compound, symmetry, system, functional, remark, result, experiment
K2HgPo2, Ibam, -, r2SCAN+rVV10, -, electric field gradient (EFG) Vzz at mercury nuclei -1.87 ×10²¹ V/m²; (Vxx − Vyy)/Vzz at the Hg site 0.91, -
Fm-3m PbS(110) on C2/m AlWO4(20-1), -, -, r2SCAN+rVV10 with HSE06 band edges, this method missed its lab check, CBO (PbS relative to AlWO4) -0.12 eV, -
SrSnV2O8, C2/c, V on Sn's site, r2SCAN with HSE06 band edges, -, double acceptor level (-/2-) below Ec 0.23 eV, -
TlBe2F5, C2/c, negative charge carriers (e⁻), r2SCAN+SOC, -, maximum S²σ/τ at 900 K 17 ×10¹⁰ W/(m K² s), -
NaGdMo2O8, I-4, -, r2SCAN+SOC, -, MAE per unit volume 0.073 MJ/m³; magnetic anisotropy ΔE 0.070 meV per magnetic atom, -
LaCuOS, P4/nmm, -, GW (G0W0@r2SCAN), -, theoretical energy band gap 3.09 eV, "band gap 3.14 eV (tetragonal layered LaCuOS-type, powder, optical absorption edge)"
β-TaON, P21/c, "W_Ta, under the most favorable growth conditions for the defect", r2SCAN with HSE06 band edges, -, "formation energy (charge +1, Fermi level at VBM) -1.25 eV; formation energy (charge 0, Fermi level at VBM) 1.27 eV", -
Ba2Zn2B6O13, P-1, -, r²SCAN, -, hole Fröhlich parameter αh 12.4, -
rutile (TiO2), -, at the r2SCAN geometry, G0W0@PBE, -, "theoretical smallest direct band-gap energy Eg,dir 3.26 eV", smallest direct gap 3.2 eV (rutile)
beta-GaS, P63/mmc, -, r2SCAN+SOC, -, intrinsic carrier concentration at 900 K 1e+15 cm^-3, -
"melt-quenched amorphous La–Si–O (18.2 at.% La, 18.2 at.% Si and 63.6 at.% O)", -, "Cu_i, site average, EF = Ev, relative to fcc Cu metal", r²SCAN, the same calculation in HSE06 failed its lab check; a learned potential made the glass, formation energy for q = +3 -2.47 eV; formation energy for q = +2 -2.35 eV; formation energy for q = +1 -1.20 eV; formation energy for q = 0 2.87 eV; formation energy for q = -1 6.06 eV, -
Ag2HgSnSe3S, Cm, "v_Se, site 2a: 0.65 0 0.22", DD-RSH-CAM, further charges may be stable, transition level (2+/0) above Ev 0.31 eV; transition level (2+/0) below Ec 0.44 eV, -
AuInSe2, I-42m, -, r2SCAN+rVV10, -, electric field gradient (EFG) Vzz at gold nuclei -48.4 ×10²¹ V/m²; (Vxx − Vyy)/Vzz at the Au site 0.51; magnitude of the Au quadrupole coupling constant 640 MHz; highest nuclear quadrupole resonance frequency of gold 333 MHz, -
BaZrO3, R-3c, "Cl on O's site, in the growth that favours it most", r2SCAN with HSE06 band edges, further charges may be stable, E_form (EF at midgap) 0.85 eV, -
LaCo2Ge, P63/mmc, -, r2SCAN+SOC, -, orbital magnetic moment of lanthanum with spins along c -0.007 Bohr magnetons; orbital moment of La for a-axis magnetisation -0.020 Bohr magnetons, -
Y5FeAg2, Pbam, -, r2SCAN+SOC, -, orbital magnetic moment of iron with spins along c 0.042 Bohr magnetons; orbital moment of Fe for a-axis magnetisation 0.038 Bohr magnetons, -
NaAuI2, R-3m, -, r2SCAN+rVV10, -, electric field gradient (EFG) Vzz at gold nuclei -37.4 ×10²¹ V/m²; (Vxx − Vyy)/Vzz at the Au site 0.00, -
Na2CuIrF7, Imma, -, r²SCAN, -, electric field gradient (EFG) Vzz at iridium nuclei -6.97 ×10²¹ V/m²; (Vxx − Vyy)/Vzz at the Ir site 0.52, -
CrCo2, Cmcm, -, r2SCAN+SOC, -, m_orb(Cr) for M ∥ [120] -0.007 Bohr magnetons; orbital magnetic moment of chromium with spins along c -0.010 Bohr magnetons, -
YPt2(100)/Bi2SiO5(100) interface, -, -, r2SCAN+rVV10 with HSE06 band edges, this method failed a lab check: a barrier's change between two metals on one substrate, electron barrier height 0.96 eV, -
Ca2La2MgTi3O12, P1, -, r²SCAN, -, polaron mass for electrons 3.0 m_e, -
Zr2Ir2Zn, Immm, -, r²SCAN, -, magnitude of the Ir quadrupole coupling constant 572 MHz; highest nuclear quadrupole resonance frequency of iridium 319 MHz, -
a-Ca0.8Ge0.2O1.2 deposited on SiGe, -, -, r²SCAN, a learned potential made the glass; this method failed its lab check, density ρ of the insulating film 3.182 g/cm^3; relative permittivity of the insulating film at optical frequencies 3.059, -
α-VIr, Cmmm, -, r²SCAN, -, electric field gradient (EFG) Vzz at iridium nuclei 5.61 ×10²¹ V/m²; (Vxx − Vyy)/Vzz at the Ir site 0.62, -
ScWMoO6, P-31c, -, r2SCAN+SOC, -, orbital magnetic moment of molybdenum with spins along c -0.083 Bohr magnetons; m_orb(Mo) for M ∥ [1 −1 0] -0.075 Bohr magnetons, -
La3AuSiSe7, P63, -, r2SCAN+rVV10, -, electric field gradient (EFG) Vzz at gold nuclei 34.7 ×10²¹ V/m²; (Vxx − Vyy)/Vzz at the Au site 0.00, -
Ti3V3Au2, R32, 197Au Mössbauer spectrum, r²SCAN, -, quadrupole splitting (QS) at the Au site -0.26 mm/s; electric field gradient (EFG) Vzz at gold nuclei -2.47 ×10²¹ V/m²; (Vxx − Vyy)/Vzz at the Au site 0.00, -
CdIn4P4S, R3m, -, HSE06+SOC, -, electrical conductivity per relaxation time σ/τ of the undoped material at 600 K 1.3e-05 ×10¹⁸ per Ω m s, -
Ba8MgAu2, C2/m, -, r²SCAN, -, magnitude of the Au quadrupole coupling constant 249 MHz; highest nuclear quadrupole resonance frequency of gold 125 MHz, -
Na2Ti3O7, P21/m, on the r2SCAN structure, G0W0@HSE06, -, "theoretical smallest direct band-gap energy Eg,dir 5.60 eV", "optical gap 3.7 eV (pristine, undoped, UV-vis diffuse reflectance)"
FeAuF6, R-3, 197Au Mössbauer parameters, r²SCAN, -, quadrupole splitting (QS) at the Au site -0.12 mm/s; electric field gradient (EFG) Vzz at gold nuclei -1.13 ×10²¹ V/m²; (Vxx − Vyy)/Vzz at the Au site 0.00, -
Sc2PtGa2, P4/mbm, -, r²SCAN, -, electric field gradient (EFG) Vzz at platinum nuclei 23.2 ×10²¹ V/m²; (Vxx − Vyy)/Vzz at the Pt site 0.00, -